We ran PBEsol on the (110) surface of zinc-blende CdSe [F-43m] (6.6 Å film) (remark: doubtful: it includes the strain energy of another functional's geometry) and found that its surface energy per unit area is 0.36 J m⁻².
We ran PBE+D3 on a neutral native nitrogen interstitial in ordered Ge0.5Si2.5N4 [#82] (periodic cell with 28 atoms) and found that its M_tot per cell is 1 μB and its max. atomic spin moment ms is 0.278 μB.
We ran PET-OMat-S (machine-learned potential) on Al substituting for Si in Ge3SiO8 [P2/m] (1 in 4) and found that its ΔE_sub is 0.32 eV.
We ran LDA on a substitutional molybdenum impurity at the tantalum site in TaNb2N3 (tantalum niobium nitride) [#187] (1/4 substitution) and found that its density of states within about 0.4 eV of the Fermi energy is 0.107 states/eV per atom.
We ran PBE on Na2Li4InSb (sodium lithium indium antimonide) [#166] and found that its density of states within about 0.2 eV of the Fermi energy is 0.324 states/eV per atom.
When a freestanding sheet of TlGa3Ge4Te4 [#8] (number of layers: 2) is calculated with PBE0+D3(BJ) (remark: doubtful: the step to a band edge, which was taken from another method's bands, may not hold here), the computed Eg^dir is 1.240 eV.
We ran PBEsol on a substitutional phosphorus impurity at the nitrogen site (site 1 of 2) in Hf4CN3 [#166] (1/12 substitution) and found that its density of states within about 0.4 eV of the Fermi energy is 0.244 states/eV per atom.
When Sn substituting for Bi (next to 6 Se) in Bi2Sb2Se3Te3 [Cm] (1 in 6) is calculated with PET-MAD-S 1.6 (machine-learned potential) (remark: doubtful: it includes the strain energy of another functional's geometry), the ΔE_sub is 0.15 eV.
We ran PBEsol+U on Cs2MnS2 (cesium manganese sulfide) [#72] and found that its magnetic moment per atom is 1.00 μB per atom.
We ran PBE on ordered Cd0.6Zn0.4Se0.8Te0.2 [#8] and found that its harmonic average of the effective mass of holes over crystal directions is 0.163 mₑ, its Voigt–Reuss–Hill shear modulus is 18.05 GPa, its Young's modulus (Voigt–Reuss–Hill average) is 47.95 GPa, its Poisson's ratio (Hill) is 0.328 and its polycrystalline longitudinal sound velocity is 3.638 km s⁻¹.
We ran vdW-DF-cx on the neutral hydrogen interstitial in cubic strontium titanate [#221] (supercell size: 40 atoms, reference: pure elements) (remark: doubtful: it includes the strain energy of another functional's geometry) and found that its defect formation energy is 3.26 eV.
When SnTiO4 (tin titanium oxide) [#47] is calculated with r²SCAN, the Voigt–Reuss–Hill shear modulus is 107.8 GPa and the Young's modulus (Voigt–Reuss–Hill average) is 278.2 GPa.
We ran PBE on the (11-20) surface of Ti4InC2Sb [P-6m2] (6.4 Å film) and found that its mean nearest-neighbour (NN) spacing is 2.254 angstrom, its geometric slab thickness excluding atomic radii is 5.701 angstrom and its shortest interatomic contact is 1.999 angstrom.
When a substitutional gold impurity at the ruthenium site (next to 5 Pd, 3 Re and 4 Ru) in intermetallic Re2Ru3Pd3 [#2] (1/12 substitution) is calculated with r²SCAN, the density of states within about 0.4 eV of the Fermi energy is 1.019 states/eV per atom.
When the neutral fluorine interstitial in TaSiC2 [#186] (supercell size: 32 atoms, reference: pure elements) is calculated with r²SCAN+rVV10 (remark: doubtful: it includes the strain energy of another functional's geometry), the defect formation energy is -2.22 eV.
When Sn2Cd2SSe3 [Pm] is calculated with rev-vdW-DF2, the density of states within about 0.4 eV of the Fermi energy is 0.137 states/eV per atom.
We ran r²SCAN+rVV10 on a neutral tin vacancy in intermetallic Li5Sn2 [#166] (periodic cell with 28 atoms) and found that its density of states within about 0.4 eV of the Fermi energy is 0.214 states/eV per atom.
When Au substituting for Mg in MgO [Fm-3m] (3.7% Au) is calculated with PBEsol, the M_tot per cell is 1 μB and the max. atomic spin moment ms is 0.486 μB.
When ordered Sn0.3125Ge0.6875 [#156] is calculated with PBEsol, the cell length a is 4.203 angstrom and the cell parameter along the c axis is 27.58 angstrom.
When a neutral In-on-Sc antisite in ScInN2 [I41/amd] (32-atom cell) is calculated with PBEsol, the mean radial displacement of the defect's first coordination shell (positive outward) is 0.041 angstrom and the max. displacement of host atoms is 0.056 angstrom.
We ran LDA on a (11-20)-cut slab of barium disilicide (BaSi2) (~10 Å thick) and found that its vacuum work function is 3.32 eV.
When Cd2P3I [#15] is calculated with r²SCAN+rVV10, the computed Eg^dir is 1.897 eV. In experiments on Cd2P3I (Cc), the band gap is 1.83 eV.
We ran PBE+D3(BJ) on CdSnS3 [R3m] and found that its formation energy from the elements is -0.43 eV/atom.
We ran PBE on the (311) surface of W [Im-3m] (6.7 Å film) and found that its density of states within about 0.2 eV of the Fermi energy is 0.930 states/eV per atom.